We ran GGA-PBEsol on the barium strontium mercury silicide BaSrHgSi [F-43m] and found that its shear modulus (Hill average) is 21.88 GPa, its Young's modulus (Hill average) is 54.59 GPa, its elastic constant C11 is 61.29 GPa, its elastic constant C12 is 23.39 GPa, its elastic constant C44 is 24.09 GPa and its Poisson's ratio (Hill average) is 0.247.
When the Li-Au compound LiAu5 [P2/m] (constrained to the CuAu5 lattice) is calculated with GGA-PBEsol, the density of states within about 0.2 eV of the Fermi level is 0.262 states/eV per atom.
We ran PET-OMat-S (machine-learned potential) on Cs3K2AuBi2 [R-3m] and found that its elastic constant C44 is 3.81 GPa, its Poisson's ratio (Hill average) is 0.289, its longitudinal speed of sound in a polycrystal is 2.005 km/s, its transverse speed of sound in a polycrystal is 1.092 km/s and its elastic Debye temperature is 101.9 K.
We ran HSE on A15 V3Pd [Pm-3n] (+1.2% shear strain between [110] and [001]) and found that its density of states within about 0.2 eV of the Fermi level is 1.129 states/eV per atom, its energy relative to the unstrained cell is 0.472 meV/atom and its shear stress is 0.940 GPa.
Experimentally, Mn4N (Pm-3m) has a formation enthalpy of -30 kcal/mol, or -0.26 eV/atom (298 K). We ran r²SCAN on tetramanganese nitride [Pm-3m] (remark: doubtful) and found that its formation energy is -0.21 eV per atom.
When theta-aluminum(III) oxide [C2/m] (+3.38% shear, axes [100] and [010]) is calculated with mBJ, the hole mass (harmonic mean over directions) is 4.149 m_e.
Experimentally, Mn2CoGe (F-43m) at ambient pressure has a saturation moment per atom of 0.7475 μB (polycrystal, 5 K, SQUID). We ran DFT-LDA on the manganese cobalt germanide Mn2CoGe [F-43m] (pressurized to 4 GPa) and found that its magnetic moment is 0.75 μB per atom.
We ran EAM (force field) on the Co-Al compound Co5Al [P-62m] ((0001) plane strained biaxially by -2%) and found that its energy relative to the unstrained cell is 11.60 meV/atom and its mean in-plane stress, positive in tension is -9.233 GPa.
When the W-Al compound WAl5 [R32] ((10-10) plane strained biaxially by +1%) is calculated with r²SCAN, the volume is 15.3 Å³ per atom.
We ran r2SCAN+SOC on Cs2Ca2H2Cl3F [Cmcm] and found that its formation energy is -2.08 eV per atom.
We ran r²SCAN on wurtz-kesterite CZSiS (-1% uniaxial deformation along [100]) and found that its hole mass (harmonic mean over directions) is 0.858 m_e, its energy relative to the unstrained cell is 0.891 meV/atom and its uniaxial stress, positive in tension is -1.582 GPa.
When ScMnRuGe2 [I-4m2] is calculated with GGA-PBEsol, the density of states within about 0.2 eV of the Fermi level is 0.382 states/eV per atom, the spin polarisation near the Fermi level is 25.18 % and the largest spin moment on one atom is 2.710 μB.